HfTaSe₄ (space group No. 10)
functional: DFT-PBE
density of states within about 0.2 eV of the Fermi level: 0.346 states/eV per atom

HfTaTi6Si8 (space group Pmm2)
functional: TPSS
remark: doubtful: it includes the strain energy of another functional's geometry
energy of formation: -0.53 eV/atom

MgZn2O3 (space group P3m1)
functional: rSCAN
remark: doubtful
hole mass (harmonic mean over directions): 0.759 m_e

rhombohedral germanium telluride, +1% biaxial strain parallel to (0001)
functional: DFT-PBEsol
remark: without LO-TO splitting
top optical phonon: 112 cm-1
observed: unstrained GeTe (rhombohedral, R3m): highest zone-centre phonon 140 cm⁻¹ (A1 mode, Raman)

hexagonal gallium phosphide
functional: DFT-PBEsol
longitudinal speed of sound in a polycrystal: 6.093 km/s
transverse speed of sound in a polycrystal: 3.552 km/s
elastic Debye temperature: 431.7 K
observed: GaP (F-43m): longitudinal speed of sound 6.32 km/s (298 K), transverse speed of sound 3.75 km/s; GaP (cubic, F-43m): Debye temperature 445 K (300 K)

Re₃B (space group No. 63), under an applied pressure of 12 GPa
functional: WC
volume: 12.0 Å³/atom
observed: Re3B (Cmcm) at ambient pressure: volume 12.21 Å³/atom (diffraction)

TiSiC₂ (space group No. 186)
functional: DFT-PBE
lowest optical phonon at the zone centre (negative if imaginary): 81.29 cm⁻¹

anatase-type ZrO2 (space group I41/amd)
functional: SCAN
remark: doubtful: it includes the strain energy of another functional's geometry
energy of formation: -3.80 eV/atom
observed: ZrO2 (phase not stated): formation enthalpy -1090 kJ/mol (298 K)

NbSiC2 (space group Pm), +1.2% biaxial strain in the (001) plane
functional: DFT-PBEsol
density of states within about 0.4 eV of the Fermi level: 0.316 states/eV per atom
energy relative to the unstrained cell: 3.028 meV/atom
mean in-plane stress, positive in tension: 3.859 GPa

Sn₂HfZrO₆ (space group No. 123)
functional: LAK
remark: doubtful
mean electron mass: 0.28 m_e

iron selenide (FeSe), nanosheet
functional: DFT-PBEsol
remark: doubtful
work function: 4.35 eV

ScYBiAlO₆ (space group No. 146)
functional: SevenNet-l3i5 (machine-learned potential)
remark: without LO-TO splitting
top optical phonon: 635 cm-1

V2STe2 (space group P-6m2), spins alternating (11-20) planes
functional: TPSS
net moment: 0.00 μB/atom

lead bromide (PbBr₂) (space group No. 186)
functional: rVV10
density: 5.721 g/cm³
mean distance to the nearest neighbour: 3.083 Å
lattice constant a: 4.461 Å
lattice constant c: 12.37 Å
mean distance from the Br site to its 3 nearest neighbours: 3.083 Å
observed: PbBr2 (orthorhombic, Pnma): density 6.69 g/cm³ (298 K)

InAlO₃ (space group No. 161), +1.5% strain applied along the [1-100] axis
functional: DFT-PBEsol
lattice constant a: 5.201 Å
lattice constant c: 13.29 Å
density: 6.134 g/cm³
mean distance to the nearest neighbour: 1.936 Å
shortest distance from O to its first shell of neighbours: 1.886 Å
longest distance from O to its first shell of neighbours: 2.306 Å

IrFe₂Pt (space group No. 123)
functional: SevenNet-l3i5 (machine-learned potential)
energy of formation: -0.13 eV/atom

MgCdSnGeO₆ (space group No. 146), +2% uniaxial deformation along [1-100], cell otherwise fixed
functional: DFT-r2SCAN
computed smallest direct gap: 2.119 eV

lithium thioindate (LiInS₂) (space group No. 156)
functional: DFT-PBEsol
mean electron mass: 0.17 m_e

Y₂AuAgSb₄ (space group No. 115)
functional: DFT-PBEsol
density of states within about 0.2 eV of the Fermi level: 0.294 states/eV per atom

gallium antimonide (GaSb) (space group No. 205)
functional: DFT-r2SCAN
remark: doubtful: it includes the strain energy of another functional's geometry
energy relative to the P4/nmm structure: -372.8 meV/atom

hexagonal close-packed rhodium, under an applied pressure of 4.5 GPa
functional: DFT-r2SCAN
lattice constant a: 2.693 Å
lattice constant c: 4.335 Å
density: 12.55 g/cm³
mean distance to the nearest neighbour: 2.667 Å
observed: Rh (fcc, Fm-3m) at ambient pressure: density 12.5 g/cm³ (298 K)

cubic tungsten trioxide, -1% biaxial strain parallel to (001)
functional: DFT-PBEsol
remark: doubtful
hole mass (harmonic mean over directions): 1.662 m_e

WMo₂ReSe₈ (space group No. 25), -2% biaxial strain parallel to (010)
functional: GFN1-xTB (tight binding)
remark: doubtful: it relaxed to a cell whose proportions differ from the given one's by over 8%
volume: 18.7 Å³/atom

gallium selenide (GaSe), nanosheet, same cell size and shape as GaS
functional: PW91
computed band gap: 2.12 eV

NbMo2CrN4 (space group P2/m)
functional: MACE-MPA-0 (machine-learned potential)
energy of formation: -0.51 eV/atom

AuAg₂CuIn₁₂ (space group No. 25), under an applied pressure of 1 GPa
functional: DFT-r2SCAN
longest distance from In to its first shell of neighbours: 3.338 Å
change in volume: -1.855 %

Mg₁₄CuCoO₁₆ (space group No. 123)
functional: DFT-PBEsol
volume: 9.3 Å³/atom

BAlN₂ (space group No. 115), -1% biaxial strain parallel to (001)
functional: DFT-PBEsol
volume: 8.0 Å³/atom

Sr3Cr2O5Br2 (space group I4/mmm)
functional: DFT-PBEsol
volume: 16.3 Å³/atom

rock-salt chromium nitride (space group No. 225)
functional: DFT-HSE06
remark: not the ground state
net moment: 1.50 μB/atom

YPt₅ (space group No. 191), same cell size and shape as YRh₅
functional: DFT-PBEsol
remark: doubtful
density of states within about 0.2 eV of the Fermi level: 0.576 states/eV per atom

TaNbW₂ (space group No. 12), C2/m chemical order, 44% hetero-pairs
functional: PET-OMAD-S (machine-learned potential)
energy of formation: -0.04 eV/atom